Simulation summary

WNiPt3 (space group Cm) / SCAN / DOS within ~0.4 eV of EF: 0.902 states/eV per atom
Ti3Te (space group Cmcm) / OFR2 / calculated Eg: 0.00 eV
antifluorite lithium oxide, +4.5% strain applied along the [001] axis / BLYP / lowest q = 0 optical phonon frequency ν_opt (minus sign if imaginary): 378.7 1/cm / ε∞ (isotropic average): 2.780 / orientationally averaged refractive index in the long-wavelength limit: 1.667 / optical birefringence (extraordinary minus ordinary): -0.002; vs experiment: unstrained Li2O (Fm-3m): electronic permittivity = 2.68 (infrared reflectivity), refractive index = 1.644 (at 589.3 nm, 293 K)
Sr4ZnIn (space group P4/mmm), -1.2% strain applied along the [001] axis / HSE06 (remark: without LO-TO splitting) / highest optical phonon frequency at Γ: 114 1/cm
Hg2SSe (space group Pmn2_1) / PET-OMat-S (machine-learned potential) / atomic volume: 28.8 Å^3/atom
stannite-type copper zinc germanium selenide, -2% biaxial strain parallel to (001) / PBEsol / lowest q = 0 optical phonon frequency ν_opt (minus sign if imaginary): 58.62 1/cm
IrCoGeSi (space group Pmn2_1) / HSE06 / calculated Eg: 0.00 eV
Ca4MgTe5 (space group Immm), +1% biaxial strain parallel to (001) / r2SCAN / E_strained − E_unstrained: 1.622 meV atom⁻¹ / direction-averaged in-plane stress σip (positive for tension): 0.820 GPa
ZrAu (space group P4/nmm) / r²SCAN+rVV10 (remark: doubtful: it includes the strain energy of another functional's geometry) / formation energy from the elements: -0.62 eV per atom
Li3NbSe3Te (space group R3m) / PET-OMAD-S (machine-learned potential) / GH: 5.15 GPa / isotropic Young's modulus in the Voigt–Reuss–Hill (VRH) scheme: 12.90 GPa / second-order elastic constant C11: 17.59 GPa / second-order elastic constant C12: 5.42 GPa / second-order elastic constant C13: 6.26 GPa / second-order elastic constant C33: 9.89 GPa
geikielite (MgTiO3) (space group R-3), -1.2% uniaxial strain along [1-100] / PBEsol / E_strained − E_unstrained: 1.169 meV atom⁻¹ / axial stress under uniaxial loading (tensile positive): -3.062 GPa
Sr2BN2Cl (space group R-3m) / PBEsol (remark: without LO-TO splitting) / highest optical phonon frequency at Γ: 1741 1/cm
TaSi2C3 (space group Imm2) / HSE06 / DOS within ~0.2 eV of EF: 0.237 states/eV per atom / GH: 100.4 GPa / isotropic Young's modulus in the Voigt–Reuss–Hill (VRH) scheme: 261.8 GPa / isotropic Poisson ratio (VRH): 0.303 / polycrystalline longitudinal sound velocity: 7.346 km s⁻¹ / speed of sound (shear waves, polycrystal): 3.903 km s⁻¹
w-BN (space group P63mc), -4.5% uniaxial strain along [11-20], other dimensions held / non-SCC DFTB (tight binding) / E_strained − E_unstrained: 32.05 meV atom⁻¹ / axial stress under uniaxial loading (tensile positive): -38.52 GPa
In7N2P4As (space group R3m) / r²SCAN+rVV10 / formation energy from the elements: -0.13 eV per atom
SnPbGe4S2Te4 (space group Cm) / PBEsol / atomic volume: 25.8 Å^3/atom
B4Al2PSb5 (space group P3m1) / OFR2 / formation energy from the elements: 0.16 eV per atom
GeSi8C (space group R3m), pressure: 4 GPa / HSE06 / DOS within ~0.2 eV of EF: 0.019 states/eV per atom
CoSF (space group P3m1) / HSE06 / calculated minimum vertical band gap: 3.349 eV
IrPdCuGa (space group F-43m), -2% biaxial strain parallel to (001) / r2SCAN / atomic volume: 13.3 Å^3/atom
SrZrO2Se (space group P4mm) / WC / me*: 0.45 m0
Ta2Nb (space group I4/mmm) / PBEsol / second-order elastic constant C13: 160.1 GPa / second-order elastic constant C33: 283.4 GPa / second-order elastic constant C44: 56.07 GPa / direction-averaged Drude plasma frequency: 8.446 eV / ωp (basal plane): 8.725 eV / c-axis Drude plasma frequency: 7.860 eV
HfMnAu4 (space group P4/mmm), pressure: 4 GPa / HSE06 / DOS within ~0.2 eV of EF: 0.253 states/eV per atom / spin polarization around the Fermi energy: 18.30 % / largest local magnetic moment (spin contribution): 4.482 μ_B
RbTlI2 (space group R3m) / r²SCAN+SOC / calculated minimum vertical band gap: 2.986 eV